{"compound": "InAl2B3N6", "space_group": "Cm", "method": "DFT-PBE", "remark": "doubtful: it includes the strain energy of another functional's geometry", "energy of formation [eV per atom]": -0.6}
{"compound": "Cu2O", "space_group": "Pn-3m", "experiment": "volume = 12.97 Å³/atom (diffraction)", "method": "DFT-PBE", "volume [Å³ per atom]": 13}
{"compound": "rubidium graphite (101̄0)", "space_group": "#191", "system": "4.3-Å-thick slab", "method": "DFT (LDA)", "mean distance to the nearest neighbour [Å]": 1.459, "distance between the film's outermost nuclei [Å]": 3.514, "shortest distance between two atoms [Å]": 1.236}
{"compound": "NbMo (1 1 0)", "space_group": "#221", "system": "6.8-Å-thick slab", "method": "RPBE", "remark": "doubtful: it includes the strain energy of another functional's geometry", "surface energy [J/m²]": 2.6}
{"compound": "MnAs₂O₆", "space_group": "#162", "method": "DFT-PBEsol", "volume [Å³ per atom]": 11}
{"compound": "Rb₂ClBr (1 1 0)", "space_group": "#123", "system": "11.6-Å-thick slab", "method": "PBE0@PBE", "calculated band gap [eV]": 5.8}
{"compound": "spinel nickel germanate", "experiment": "ordered moment = 2.2 μB (cubic, for Ni, 4.2 K)", "method": "r2SCAN+rVV10", "largest spin moment on one atom [μB]": 1.653}
{"compound": "Cd₂AsPSe₆", "system": "neutral selenium-on-cadmium antisite defect (site 2 of 2) in a sheet, simulation box of 30 atoms", "method": "DFT (LDA)", "remark": "doubtful", "electron affinity [eV]": 5.1}
{"compound": "Y6TaNbO14", "space_group": "C2/m", "method": "DFT-PBE", "volume [Å³ per atom]": 13}
{"compound": "ZrSSe", "space_group": "#156", "system": "two-dimensional (2D) nanosheet, 1-layer", "method": "DFT (LDA)", "remark": "doubtful", "ionization potential [eV]": 6.0}
{"compound": "rhombohedral germanium selenide", "system": "two-dimensional (2D) nanosheet, 1-layer", "experiment": "GeSe (orthorhombic (GeS-type, Pnma)): ionisation energy = 5.47 eV (photoemission)", "method": "DFT (LDA)", "remark": "doubtful", "ionization potential [eV]": 6.1}
{"compound": "MgCdZn₄O₆", "space_group": "#1", "system": "gallium replacing zinc (site 4 of 4), 1-in-8 replacement", "method": "DFT-PBEsol", "substitution energy [eV]": -0.3}